Crystal  Symmetry  System  lab value  Theory  Remark  Result
wolframite-type indium niobate(010) surface  -  slab: large  -  RPBE  -  adsorption energy of OH by RPBE 2.15 eV
Ti$_{4}$V$_{3}$  P2$_{1}$/m, #11  -  -  DFT (PBEsol)  -  energy of formation 0.10 eV per atom
ordered CdTe$_{0.25}$S$_{0.75}$  P-43m, #215  -  -  r2SCAN meta-GGA  -  bulk modulus 54 GPa
Ir$_{3}$Ti$_{4}$W(110) surface  P4/mmm, #123  slab: large  -  r2SCAN meta-GGA  -  adsorption energy of F by r2SCAN -2.461 eV
BaPt$_{2}$SbSn  P2$_{1}$/m, #11  -  -  r2SCAN meta-GGA  -  density 10.53 g/cm³; energy above competing phases 3 meV/atom; cohesive energy 4.72 eV/atom; states at Fermi level 0.46 per eV per atom
HfInPd$_{2}$  Fm-3m, #225  -  -  r2SCAN+rVV10  -  volume 17.3 Å³ per atom
CaPb$_{7}$  P4/mmm, #123  -  -  r2SCAN meta-GGA  -  volume 30.6 Å³ per atom
lithium aluminum telluride(211) surface  I-42d, #122  -  -  r2SCAN meta-GGA  -  surface energy 0.47 J/m²
AlGe$_{2}$O$_{7}$Tb  P2$_{1}$/c, #14  -  -  r2SCAN+rVV10  4f moments left out  net moment 0.00 μB per atom
Co2GaPb  Fm-3m  -  -  r2SCAN meta-GGA  -  net moment 0.42 μB per atom
mercury(II) metavanadate  Pbcn, #60  -  HgV2O6 (Pbca): volume 11.81 Å³/atom (diffraction)  r2SCAN+rVV10  -  volume 11.2 Å³ per atom
Al$_{2}$O$_{11}$Te$_{4}$  P2$_{1}$/c, #14  -  -  HSE06 hybrid DFT  -  volume 14.4 Å³ per atom
stannite CdCu$_{2}$SiTe$_{4}$  I-42m, #121  -  -  HSE06+D3  -  volume 26.8 Å³ per atom
CuGa$_{7}$La$_{8}$O$_{24}$  P-1, #2  -  -  HSE06 hybrid DFT  -  largest atomic moment 1.09 μB; magnetisation 0.00 T; lead of parallel spins over the best other order -3 meV per magnetic atom
Bi$_{12}$O$_{20}$Pb sillenite  -  -  -  a search for surface states (r2SCAN)  may differ on a face or cut of like energy  calculated reach of empty surface states into the gap 0.00 eV; calculated reach of filled surface states into the gap 0.21 eV; calculated part of the gap that surface states fill 0.21 eV
K$_{6}$O$_{7}$Si$_{2}$  P2$_{1}$/c, #14  -  -  DD-RSH-CAM  -  calculated excess of the least direct gap over the band gap by DD-RSH-CAM 0.00 eV
Pt$_{2}$S$_{2}$Sc$_{7}$  C2/m, #12  -  -  r2SCAN meta-GGA  -  energy of formation -1.25 eV per atom
Pt5SnSi  P4/mmm  (111) surface  -  r2SCAN meta-GGA  -  surface energy 1.66 J/m²
Ac$_{2}$InTe(111) surface  Fm-3m, #225  -  -  r2SCAN meta-GGA  -  surface energy 0.41 J/m²
Sr2ScNbO6  P21/c  -  -  r2SCAN meta-GGA  -  bulk modulus 162 GPa
Cu2CdSiTeSe3  Cm  -  -  r2SCAN meta-GGA  -  bulk modulus 63 GPa
tetragonal indium monotelluride(110) surface  I4/mcm, #140  -  -  RPBE  relaxed again to a volume 9% larger than its try's  adsorption energy of S by RPBE 0.50 eV
AlIn$_{2}$N$_{3}$  Cmc2$_{1}$, #36  Cl interstitial  -  r2SCAN meta-GGA  with the framework broken  binding energy of one added Cl atom -4.33 eV
C$_{2}$CaN$_{2}$Se$_{2}$  C2/c, #15  -  -  HSE06 hybrid DFT  -  calculated band gap 4.08 eV
CoSi$_{2}$Sm  Cmcm, #63  -  -  r2SCAN meta-GGA  -  energy of formation -0.74 eV per atom
NaSe$_{4}$Sn$_{3}$(105) surface  I4/mmm, #139  -  -  r2SCAN+rVV10  -  surface energy 0.37 J/m²
AgBO$_{4}$Zn$_{2}$  P2$_{1}$/c, #14  -  -  r2SCAN meta-GGA  -  density 4.72 g/cm³; energy above competing phases 78 meV/atom; cohesive energy 4.52 eV/atom
Al$_{6}$CoGa$_{2}$  P-62m, #189  F interstitial  -  r2SCAN meta-GGA  -  binding energy of one added F atom 3.04 eV; volume that one added F atom takes up 15.5 Å³; change of the cell's net moment with one F atom added 0.00 μB
AuPSn$_{2}$(21-34) surface  R-3m, #166  -  -  r2SCAN meta-GGA  -  work function 4.44 eV
Hg$_{3}$Mg$_{8}$MoS$_{12}$(01-1) surface  P1, #1  -  -  r2SCAN meta-GGA  -  surface energy 0.51 J/m²
Zn2TaN3  Cmc21  interstitial Mg  -  r2SCAN, against HSE06's band edges  -  defect's deepest level, from the nearer band edge 0.58 eV
CGa$_{2}$Nb$_{4}$(111) surface  Fd-3m, #227  -  -  the study of adsorption in HSE06+D4 (starting from r2SCAN's structures)  -  adsorption energy of O by HSE06+D4 -2.85 eV